Within MVS, Ir1 O6 Rh1 Sr1 in No. 149 is found to have a computed electronic band gap of 0.00 eV. GeO2 in P21/c was studied in DD-r²SCANH, where its computed electronic band gap equals 7.84 eV. As measured, GeO2 (rutile, P42/mnm) has a band gap of 4.68 eV (10 K, optical absorption). Within HSE06, Ag4 Pd1 Pt1 in No. 47 is found to have a computed electronic band gap of 0.00 eV. Within HSE06, Cu1 Ni6 Ta1 in No. 187 is found to have a computed electronic band gap of 0.00 eV. Si3 Sn1 in No. 63 ((100) plane strained biaxially by -0.75%) was studied in PBEsol, where its computed electronic band gap equals 0.00 eV. N2 Sc1 Zr1 in No. 123 (under uniaxial strain of -1% in the [110] direction) was studied in HISS, where its computed electronic band gap equals 0.00 eV. Within HSE12s, Mn2CoZn in P4mm (at 2.5 GPa) is found to have a computed electronic band gap of 0.00 eV. Within HSE06, F1 In1 Mo1 O4 in No. 12 (uniaxially strained by +3% along [001], zero transverse strain) is found to have a computed electronic band gap of 5.44 eV. Within SCAN, Ag1 Ge1 P1 in No. 160 is found to have a computed electronic band gap of 0.92 eV. Fe2 Mn1 Zn4 in No. 166 was studied in PBEsol+DMFT, where its computed electronic band gap equals 0.00 eV. Within rVV10, Mo1 Re1 S8 Sn2 in No. 156 is found to have a computed electronic band gap of 0.00 eV. C2 Mo2 N1 Nb1 in No. 38 was studied in PBEsol, where its computed electronic band gap equals 0.00 eV. K2ZnO2 in Ibam was studied in DD-RSH-CAM, where its computed electronic band gap equals 5.76 eV. Cu3 Hf1 Ti2 in No. 164 was studied in HSE06, where its computed electronic band gap equals 0.00 eV. Within HSE06, Li2Ga in Cmcm (-2% uniaxial strain along [010]) is found to have a computed electronic band gap of 0.00 eV. Ag2 Cd1 Ge1 Se2 Te2 in No. 5 (under uniaxial strain of +0.5% in the [010] direction) was studied in r²SCAN+SOC (remark: doubtful: the gap is so narrow that the bands may be crossed or inverted), where its computed electronic band gap equals 0.14 eV. Cl2 Pb1 in No. 11 was studied in WC, where its computed electronic band gap equals 3.29 eV. In the lab, Cl2 Pb1 (orthorhombic, Pnma) shows a band gap of 4.86 eV (5 K, from n=1 and n=2 excitons, assumed hydrogenic, exciton series). Within MGGAC, InGa4PAs4 in R3m (+1.5% biaxial strain in the (0001) plane, other dimensions held) is found to have a computed electronic band gap of 1.24 eV. CdInPSe in R3m (-3% uniaxial strain along [0001]) was studied in PBEsol+D3, where its computed electronic band gap equals 0.33 eV. Within DD-RSH-CAM, Li1 Mg1 Na1 Se2 in No. 156 (in the unit cell of NaLiMgS2) is found to have a computed electronic band gap of 4.29 eV. Within DD-r²SCANH, Cd1 Se2 Te2 Zn3 in No. 6 is found to have a computed electronic band gap of 1.80 eV. Within HSE06, anatase (TiO2) (under uniaxial strain of +1.5% in the [110] direction) is found to have a computed electronic band gap of 3.58 eV. Experiment gives unstrained TiO2 (anatase, I41/amd) a band gap of 3.2 eV. Within LDA, Al1 Ca2 F8 in No. 12 is found to have a computed electronic band gap of 0.00 eV. Al1 Ga1 N3 Sc1 in No. 156 (under uniaxial strain of -1% in the [1-100] direction) was studied in OFR2, where its computed electronic band gap equals 1.46 eV. Al1 Ga2 Sb3 in No. 20 was studied in GW (G₀W₀@r²SCAN), where its computed electronic band gap equals 1.31 eV. Pt1 S3 Se3 Sn2 in No. 156 was studied in HSE06+D3(BJ), where its computed electronic band gap equals 0.77 eV. Within DD-RSH-CAM, zinc-blende InP in F-43m is found to have a computed electronic band gap of 1.35 eV. Experiment gives InP (F-43m) a band gap of 1.34 eV (zinc blende, 300 K). Within PBEsol, anatase-type ZrO2 (+2.4% equibiaxial strain in (110), other strain components zero) is found to have a computed electronic band gap of 3.80 eV. Experiment gives unstrained ZrO2 (phase not stated) a band gap of 5.8 eV. Within HSE06, O6 P1 Sc1 Sr2 in No. 139 (in the unit cell of Sr2ScSbO6) is found to have a computed electronic band gap of 4.76 eV. Ag2 Cu1 O6 Sc1 Y2 in No. 5 was studied in mTASK, where its computed electronic band gap equals 3.17 eV. Within HSE06, Fe1 Ru1 Si1 Zr1 in No. 216 is found to have a computed electronic band gap of 1.66 eV. LiOsCl6 in P-1 was studied in M08-SO, where its computed electronic band gap equals 4.98 eV.